Computed values

Formula	Space group	System	Method	Calculated min. direct gap [eV]	measured
hexagonal perovskite Ba5Ta4O15	-	at the r2SCAN geometry	mTASK	4.45	-
EuGa2Se4	Fddd, #70	-	DFT (PBEsol)	0.07	-
hetaerolite (ZnMn2O4)	-	-	revPBE	1.14	band gap 1.7 eV (spinel, p-type)
Tl4PbTe3	I4/mcm	-	HSE06 hybrid DFT	0.43	band gap 0.19 eV (tetragonal, single crystal, ellipsometry / UV-vis diffuse reflectance)